Calculations on the (101) surface of ThCr2Si2-type BaRu2As2 (space group I4/mmm) (7.8 Å film) with r2SCAN yield a vacuum work function of 4.18 eV. With PBE, we obtain for the (11-20) surface of NaNbO2 (space group P63/mmc) (4.5 Å film) a vacuum work function of 2.73 eV. With PBEsol, we obtain for the (110) surface of SnSb (space group P4/mmm, No. 123) (film thickness 8.7 Å) a vacuum work function of 3.93 eV. Calculations on an ultrathin sheet of Hf2Sn2Te3SSe4 with PBEsol (remark: doubtful) yield a vacuum work function of 5.58 eV. Calculations on an ultrathin sheet of YZrCl2 (space group R3m, No. 160) (N = 2 layers) with LDA (remark: doubtful) yield a vacuum work function of 5.17 eV. Calculations on the (001) surface of CuS (space group Cmcm, No. 63) (film thickness 5.3 Å) with LDA yield a vacuum work function of 5.76 eV. Calculations on the (010) surface of WSiGe (space group Pmmn, No. 59) (film thickness 4.0 Å) with PBEsol yield a vacuum work function of 4.56 eV. With rev-vdW-DF2, we obtain for a (010) film of Ti2SiGe (about 7 Å thick (on the ordered crystal's own axes), with Pb for the outermost Ge) a vacuum work function of 4.35 eV. Calculations on a (111)-oriented film of Mo (thickness ≈ 13 Å, Nb substituted for the outermost Mo) with PBEsol yield a vacuum work function of 3.08 eV. With r2SCAN, we obtain for the (100) surface of Ag2CuSn (space group Pmn21, No. 31) (film thickness 9.5 Å) a vacuum work function of 4.50 eV. Calculations on an ultrathin sheet of graphite (C) (space group P63/mmc, No. 194) (N = 2 layers) with LDA yield a vacuum work function of 4.53 eV. In the lab, C (monolayer graphene, P63/mmc) shows a work function of 4.52 eV (monolayer, scanning Kelvin probe force microscopy). With PBEsol, we obtain for the (111) surface of L12 Fe3Ga (space group Pm-3m, No. 221) (film thickness 4.2 Å) a vacuum work function of 4.93 eV. With WC, we obtain for the (10-10) surface of Ba2TiNbS6 (space group P-3m1, No. 164) (film thickness 17.5 Å) a vacuum work function of 3.58 eV. With r2SCAN, we obtain for the (10-10) surface of CoNi2Si6 (space group P-3m1, No. 164) (film thickness 9.8 Å) a vacuum work function of 4.91 eV. With r2SCAN, we obtain for a (101)-oriented film of NiFe (parent-cubic {111} orientation, thickness of about 10 Å, with replacement of the outermost iron by ruthenium) a vacuum work function of 5.21 eV. Calculations on the Hf_{Sb} defect in a sheet of GeBiSbTe4 (1 of 4 replaced) with PBE (remark: doubtful) yield a vacuum work function of 4.56 eV. With r2SCAN, we obtain for the (100) surface of Ru5Rh (space group C2/m) (19.6 Å film) a vacuum work function of 5.17 eV. With optB88-vdW, we obtain for the (100) surface of RhCo (space group Pmmn) (9.1 Å film) a vacuum work function of 4.51 eV. Calculations on As substituting for S (next to 1 Pt and 2 Sn) in a sheet of SnPt2S6 (1 in 18) with r2SCAN (remark: doubtful) yield a vacuum work function of 6.03 eV. With WC, we obtain for the (110) surface of PtInGa (space group F-43m, No. 216) (film thickness 8.8 Å) a vacuum work function of 4.39 eV. Calculations on the (10-10) surface of MnNiTe2 (space group P-3m1, No. 164) (film thickness 7.0 Å) with PBE yield a vacuum work function of 4.61 eV. Calculations on the (10-10) surface of NiAs-type SnCu (space group P63/mmc, No. 194) (film thickness 7.1 Å) with PBE+D3(BJ) yield a vacuum work function of 4.13 eV. With PBEsol, we obtain for the (100) surface of CoPdGe2 (space group Pmn21) (8.5 Å film) a vacuum work function of 4.58 eV. With LDA, we obtain for the (001) surface of Ta2NbSi6 (space group C222, No. 21) (film thickness 19.7 Å) a vacuum work function of 4.29 eV.